compound, space group, case, method, remark, result, experiment
WZrSe4, -, sheet, PBEsol, -, lattice constant a 3.420 Å; lattice constant b 6.024 Å; mean distance to the nearest neighbour 2.566 Å; height between the outermost atoms 3.488 Å; mean distance from Zr to its 6 nearest neighbours 2.662 Å, -
AlInN2, P4/mmm, -, HSE06@PBE, -, computed smallest direct gap 3.593 eV, "Al0.5In0.5N (alloy, wurtzite, P63mc): optical gap = 2.56 eV (film, sputtered on sapphire, degenerate n-type 10^20-10^21 cm-3, Burstein-Moss shifted)"
GaN, -, "film with its surfaces parallel to the (10-10) planes, ~11 Å thick", r²SCAN+D3(BJ), -, electron affinity 4.08 eV, -
GeO4Si, P2/c, "(001) surface plane, 4.7 Å thick film", HSE03, -, ionization potential 9.04 eV, -
WNbO4, P-6m2, "Sb substituting for Nb, 1 in 4", PBE+D3(BJ), -, lattice constant a 2.895 Å; lattice constant c 9.928 Å; mean distance from the doped site to its 6 nearest neighbours 2.082 Å; change in volume per atom 0.926 %, -
Ti3HfCN3, R3m, "(11-20) surface, 7.7 Å film", PBE, -, mean distance to the nearest neighbour 2.055 Å; distance between the film's outermost nuclei 6.341 Å; shortest distance between two atoms 1.977 Å, -
cubic NSc, -, "(001) surface plane, 13.5 Å thick film", PBE, -, mean distance to the nearest neighbour 2.216 Å; distance between the film's outermost nuclei 11.19 Å; shortest distance between two atoms 2.184 Å, -
CaClF, P63/mmc, "neutral F vacancy, 24-atom host supercell, chemical potentials taken from the elemental phases", RPBE, doubtful: it includes the strain energy of another functional's geometry, formation energy 6.08 eV, -
AsMo, I41md, "(110) surface plane, 5.9 Å thick film", PET-OMat-S (machine-learned potential), -, surface energy 1.46 J/m², -
HfO4W, Pmn21, "(100) surface plane, 7.6 Å thick film", PBE, -, work function 2.90 eV, -
BiSbSeTe2, -, "neutral Te vacancy (next to 2 Bi and 1 Sb) in a sheet, 20-atom cell, from the pure elements", PBE, -, formation energy 1.29 eV, -
CrFeAs, P4/nmm, -, PBEsol, doubtful, formation energy -0.13 eV per atom, -
Hf2O7Y2, C2/m, "(010) surface plane, 4.7 Å thick film", PBEsol, -, electron affinity 1.91 eV, -
IrO2, P42/mnm, "neutral O vacancy, 24-atom cell, Ir-rich", PBEsol, doubtful: it includes the strain energy of another functional's geometry, formation energy 2.62 eV, -
Ag2F5Na3, Immm, "(010) surface plane, 9.7 Å thick film", PBE, -, electron affinity 3.58 eV, -
TiVGe2, Imm2, -, PET-MAD-S 1.6 (machine-learned potential), doubtful: it relaxed to a cell whose proportions differ from the given one's by over 8%, shear modulus (Hill average) 55.16 GPa; Young's modulus (Hill average) 144.3 GPa; Poisson's ratio (Hill average) 0.308; longitudinal speed of sound in a polycrystal 5.474 km/s; transverse speed of sound in a polycrystal 2.883 km/s; elastic Debye temperature 386.9 K, -
NiSi2, Fm-3m, "(111) surface, 6.2 Å film", PBE, -, density of states within about 0.2 eV of the Fermi level 0.420 states/eV per atom, -
Al4CuRu, P4/mmm, "neutral Cu vacancy, periodic cell with 24 atoms", PBEsol, -, mean outward shift of the defect site's first shell of neighbours -0.040 Å; largest shift of a host atom 0.062 Å, -
SnO, Pmn21, -, r²SCAN+rVV10, -, hole mass (harmonic mean over directions) 0.740 m_e, -
Cl4Hf, P2/c, -, LDA, -, volume 24.3 Å³ per atom, volume = 27.35 Å³/atom (diffraction)
fluorite-type Al2Pt, Fm-3m, -, PBEsol, -, highest zone-centre vibration of the computed cell 323.8 cm⁻¹, -
Hf2N3Nb, Immm, "(001) surface plane, 19.0 Å thick film", PBEsol, -, mean distance to the nearest neighbour 2.194 Å; distance between the film's outermost nuclei 17.32 Å; shortest distance between two atoms 2.132 Å, -
STi, P-6m2, "(11-20) surface plane, 11.4 Å thick film", optB88-vdW, -, density of states within about 0.2 eV of the Fermi level 0.662 states/eV per atom, -
C3Ca2CdN6, C2/m, -, MACE-MPA-0 (machine-learned potential), -, volume 14.6 Å³ per atom, -
GeSi3, R3m, "neutral Si vacancy (next to 1 Ge and 3 Si), 28-atom cell", PBEsol, -, mean outward shift of the defect site's first shell of neighbours -0.252 Å; largest shift of a host atom 0.425 Å, -
collapsed tetragonal CaFe2As2, I4/mmm, "(101) surface, 11.0 Å film", PBE, doubtful, density of states within about 0.2 eV of the Fermi level 1.017 states/eV per atom, -
GePb2Se4Sn, P4/mmm, -, HSE03, -, computed band gap 0.00 eV, -
Ge2Si3Sn, P3m1, "(11-20) surface plane, 8.1 Å layer with hydrogen surface passivation", HSE06@PBE, -, computed band gap 1.80 eV, -
PtS2Se2Sn, Imm2, -, PBE, -, bulk modulus 38 GPa, -
NiSn2Zn, P-3m1, -, PET-OMat-S (machine-learned potential), without LO-TO splitting, highest zone-center phonon frequency 222 cm⁻¹, -
HLi4N, I41/a, -, PBEsol, -, formation energy -0.43 eV per atom, -
AlN3Sc2, I4/mmm, "neutral Sc vacancy, periodic cell with 30 atoms", PBEsol, doubtful, net spin moment of the cell 0.392 μB; largest spin moment on one atom 0.075 μB, -